Simulation summary

As measured, unstrained Ba4Ta2O9 (P63/m) has a = 6.189, c = 16.128 Å (diffraction). We ran GGA-PBEsol on Ba4Ta2O9 [P63/m] (-1.2% biaxial strain in the (0001) plane) and found that its lattice parameter a is 5.974 Å, its length of lattice vector c is 16.66 Å, its ρ is 6.805 g/cc, its avg. NN distance rNN is 2.140 Å, its minimum first-shell coordination distance d_min of Ba is 2.603 Å and its distance from barium to the furthest atom in its first coordination sphere is 3.271 Å.
When SnIn [Cmme, No. 67] (at 1.5 gigapascals) is calculated with GGA-PBEsol, the average DOS within approximately ±0.2 eV of the Fermi level is 0.468 states/eV per atom and the ⟨vF⟩ is 10.41 10⁵ m/s.
Experiment gives HfN (Fm-3m) at ambient pressure a volume of 11.53 Å³/atom (diffraction). When HfN [Fm-3m, No. 225] (at 9 gigapascals) is calculated with GGA-PBEsol, the volume per atom is 11 A^3/atom.
When CuAgNi [I4mm, No. 107] (at 3 gigapascals) is calculated with GGA-PBEsol, the average DOS within approximately ±0.2 eV of the Fermi level is 0.655 states/eV per atom and the ⟨vF⟩ is 4.260 10⁵ m/s.
Experiment gives HfO2 (phase not stated) a formation enthalpy of -1118 kJ/mol (298 K). We ran GGA-PBEsol on polar orthorhombic HfO2 [Pca21, No. 29] and found that its formation enthalpy is -3.7 eV per atom.
We ran GGA-PBEsol on Al2GaInN4 [Pmm2, No. 25] and found that its formation enthalpy is -0.8 eV per atom.
When AlGaAsSb [Cm, No. 8] is calculated with GGA-PBE, the formation enthalpy is -0.3 eV per atom.
When CrZrCN [R3m] is calculated with GGA-PBE (remark: not the ground state), the volume per atom is 11 A^3/atom.
When SnIn2ZnO6 [R-3, No. 148] is calculated with GGA-PBE (remark: doubtful), the hole effective mass mh* harmonically averaged over directions is 1.649 mₑ.
Measurements on Si0.5Ge0.5 (diamond-type random alloy, Fd-3m) find a highest zone-centre phonon of 490 cm⁻¹ (film, 300 K, Raman scattering). When zinc-blende SiGe [F-43m, No. 216] is calculated with PBE+rVV10L (remark: without LO-TO splitting), the maximum zone-center phonon frequency (no LO-TO splitting) is 402 cm⁻¹.
As measured, unstrained ZnTe (zincblende, F-43m) has a static permittivity of 10.1 (single crystal, clamped). We ran GGA-PBEsol on ZnTe [F-43m, No. 216] (+1.6% isotropic strain within the (001) plane) (remark: doubtful) and found that its static dielectric constant κ is 12.
In experiments on CsCl (Fm-3m) at ambient pressure, the volume is 43.24 Å³/atom (diffraction). We ran LAK on rock-salt CsCl [Fm-3m, No. 225] (at 1 gigapascals) and found that its volume per atom is 40 A^3/atom.
We ran revTPSS on Cu2SnS3 [Cc] and found that its calculated bandgap energy is 0.0 eV.
We ran GGA-PBE on Sn4Ag2NiPd [P-3m1, No. 164] and found that its average DOS within approximately ±0.2 eV of the Fermi level is 0.394 states/eV per atom.
We ran GLLB-SC on Li9P2N [R-3m, No. 166] and found that its calculated bandgap energy is 2.6 eV.
When a freestanding sheet of W2S3Se is calculated with HSE, the calculated smallest valence-to-conduction band gap at the same k-point is 2.303 eV.
We ran PBE0@PBE on NaNbS2 [P63/mmc] and found that its calculated smallest valence-to-conduction band gap at the same k-point is 2.553 eV.
We ran WC on TaSiGeC [R3m, No. 160] and found that its density of states at the Fermi energy is 0.440 states/eV per atom and its ⟨vF⟩ is 5.660 10⁵ m/s.
In experiments on unstrained BN (P63/mmc), the volume is 9.04 Å³/atom (diffraction). When h-BN (under uniaxial strain of +1.5% in the [1-100] direction) is calculated with DFT-LDA, the volume per atom is 9 A^3/atom.
In the lab, NaNbO3 (Pbcm) shows a smallest direct gap of 4.45 eV (295 K, spectroscopic ellipsometry). When NaNbO3 [Amm2] is calculated with GGA-PBEsol, the calculated smallest valence-to-conduction band gap at the same k-point is 2.908 eV.
We ran GGA-PBEsol on ScInN2 [C2/m] (-2.25% biaxial strain in the (001) plane, other dimensions held) and found that its avg. NN distance rNN is 2.211 Å, its minimum first-shell coordination distance d_min of Sc is 2.181 Å and its distance from scandium to the furthest atom in its first coordination sphere is 2.268 Å.
We ran GGA-PBE on chalcopyrite AlAgTe2 (+2.25% isotropic strain within the (001) plane) (remark: without LO-TO splitting) and found that its maximum zone-center phonon frequency (no LO-TO splitting) is 298 cm⁻¹.
We ran HSE06@PBE on Hg2Cs2Sb2SeS5 [Cm, No. 8] and found that its calculated smallest valence-to-conduction band gap at the same k-point is 2.099 eV.
When Cs2VPbCl6 [Fm-3m] is calculated with LAK (remark: doubtful: it includes the strain energy of another functional's geometry), the formation enthalpy is -2.0 eV per atom.
Measurements on Mg2SiO4 (forsterite, Pnma) find a size of the birefringence of 0.035 (at 589 nm, gamma minus alpha). Measurements on Mg2SiO4 (olivine) find a refractive index of 1.65 (at 589 nm, mean index). We ran GGA-PBEsol on spinel Mg2SiO4 and found that its lowest zone-centre optic mode frequency (negative when imaginary) is 201.9 cm⁻¹, its average high-frequency dielectric constant is 3.059, its static refractive index n(0) averaged over directions is 1.749 and its ne − no is 0.000.
When NbLiCl6 [R-3, No. 148] (under uniaxial strain of -1.6% in the [0001] direction) is calculated with vdW-DF, the volume per atom is 25 A^3/atom.
As measured, TiZrBa2O6 (alloy, Pm-3m) has a band gap of 3.3 eV (diffuse reflectance). We ran PBE0 on TiZrBa2O6 [P4mm, No. 99] and found that its calculated bandgap energy is 4.6 eV.
We ran GGA-PBEsol on Sn4CdZnO6 [Cm, No. 8] and found that its formation enthalpy is -1.2 eV per atom.
When TiMoNb3Ru5 [Pm] (+3% uniaxial strain along [100], other dimensions held) is calculated with MACE-MPA-0 (machine-learned potential), the energy difference ΔE with respect to the unstrained lattice is 13.21 meV per atom and the σ_uniaxial (tensile > 0) is 8.610 GPa.
When Co2GeSi2 [I4/mmm] is calculated with MACE-MPA-0 (machine-learned potential), the volume per atom is 14 A^3/atom.
When B20 CoSi (-4.5% isotropic strain within the (001) plane) is calculated with PET-OMat-S+D3(BJ) (machine-learned potential), the lowest zone-centre optic mode frequency (negative when imaginary) is 195.6 cm⁻¹.
In the lab, unstrained Bi (R-3m) shows a volume of 35.39 Å³/atom (diffraction). We ran GGA-PBEsol on Bi-IV [Cmce] (-1.5% biaxial strain in the (100) plane) and found that its volume per atom is 30 A^3/atom.